Simulation summary

tetragonal Mn4Co3Ni in I4/mmm, #139 / MEAM (force field) / elastic stiffness coefficient c11: 272.1 GPa / elastic stiffness coefficient c12: 69.61 GPa / elastic stiffness coefficient c13: 167.1 GPa / elastic stiffness coefficient c33: 186.7 GPa / elastic stiffness coefficient c44: 92.88 GPa
1T-HfSe2 in P-3m1, #164, under uniaxial strain of +1.5% in the [0001] direction / LDA (remark: doubtful: the gap is so narrow that the bands may be crossed or inverted) / computed band gap: 0.05 eV [experimental value: unstrained HfSe2 (P-3m1): band gap 1.1 eV]
monoclinic Ir2Co2PdAl5 in C2/m, #12 / PET-OMat-S (machine-learned potential) / enthalpy of formation: -0.76 eV atom⁻¹
rhombohedral RaPtCl6 in R-3m, #166 / LAK / strong-absorption onset (α = 10 μm⁻¹): 2.925 eV / R(589 nm): 15.16 % / n(589 nm): 2.276 / extinction coefficient κ (λ = 589 nm): 0.001 / n(193 nm): 1.355 / extinction coefficient κ (λ = 193 nm): 0.546
monoclinic ordered SnS0.5Se1.5 in Cm, #8 / r2SCAN+D3(BJ) (remark: doubtful) / mh* (harmonic average over directions): 0.618 m_0
orthorhombic FeNi7B4 in Cmm2, #35 / PBEsol+DMFT / max. long-lived d moment (PM state): 0.997 μB / maximum instantaneous local moment of a d shell: 1.968 μB / effective mass enhancement: 1.743
tetragonal SrMnP in P4/nmm, #129 / HSE06 / DOS near EF (about ±0.2 eV): 0.164 states/eV per atom / spin polarisation of the electronic states near the Fermi level: -53.90 % / largest single-site spin moment (m_max): 4.262 μB
tetragonal Pt4Se in P-421c, #114 / r²SCAN / volume per atom: 16.2 A^3/atom
orthorhombic Y2Sc2BiSe3 in Cmmm, #65 / SCAN (remark: doubtful: it includes the strain energy of another functional's geometry) / enthalpy of formation: -1.61 eV atom⁻¹
monoclinic ordered KAl0.5In0.5Sb in Cm, #8 / TPSSh / volume per atom: 35.1 A^3/atom
monoclinic RbAlP in C2/m, #12, under uniaxial strain of +1.6% in the [010] direction / r²SCAN / mh* (harmonic average over directions): 0.467 m_0 / strain-induced change in total energy: 1.360 meV/atom / applied uniaxial stress (σ > 0 for tension): 1.052 GPa
monoclinic Cs2CoSeSF in Cm, #8, under uniaxial strain of -1% in the [11-20] direction / PET-OMat-S+D3(BJ) (machine-learned potential) / volume per atom: 22.9 A^3/atom
CrB-type MoB, (100) biaxial strain, ε = +1% / PBEsol+DMFT / max. long-lived d moment (PM state): 0.074 μB / maximum instantaneous local moment of a d shell: 1.719 μB / effective mass enhancement: 1.088
trigonal Fe6O in P-31m, #162 / PBEsol / frequency of the lowest Γ-point optical mode (negative values denote imaginary frequencies): 94.24 cm⁻¹
CrPt6Pb in P4/mmm / optB88-vdW / net magnetic moment μ: 0.37 μ_B/atom
monoclinic In2ZrSe3 in P21/m, #11 / r2SCAN+rVV10 / enthalpy of formation: -0.96 eV atom⁻¹